First-principles data

Calculations on Na3As-type Rb3As (P63/mmc) (-2% biaxial strain in the (0001) plane) with MACE-MPA-0 (machine-learned potential) yield a volume of 42.5 Å³/atom.

Calculations on PbF2 (Fm-3m) (-1.2% biaxial strain in the (001) plane) with DFT-PBE yield a volume of 17.7 Å³/atom. In experiments on unstrained PbF2 (Fm-3m), the volume is 17.38 Å³/atom (diffraction).